Calculated properties

Q: What does RPBE give for anatase titanium dioxide (#141) (+1% biaxial strain in the (110) plane)?
A: The energy relative to the unstrained structure is 1.483 meV/atom and the mean in-plane stress (negative in compression) is 1.927 GPa.

Q: What does GGA-PBEsol give for TiGe₂TaO₆ (#225)?
A: The theoretical band-gap energy is 0.00 eV.

Task: estimate the GGA-PBE result for Al₂PAs (#156).
Answer: Θ_D (elastic) 441.3 K

When unstrained BaZrO3 (Pm-3m) is measured, the band gap is 4.97 eV (powder, 295 K, diffuse reflectance).
Task: estimate the HSE06@PBE result for cubic perovskite barium zirconate (-2.4% uniaxial strain along [110]).
Answer: theoretical band-gap energy 4.89 eV

Q: What does GGA-PBE give for Cs₂Mn₃N₂Se (#191) (remark: not the ground state)?
A: The magnetic moment per atom is 1.72 μB per atom.

Q: What does DFT-LDA give for GdScAlN₃ (#44)?
A: The maximum atom-resolved spin moment is 6.737 μB.

Q: What does GGA-PBE give for LiRuCd₂ (#225)?
A: The isotropic Poisson ratio (VRH) is 0.337.

Q: What does GGA-PBEsol give for tellurium-I (-1.6% uniaxial strain along [1-100])?
A: The average transverse strain is 0.447 %.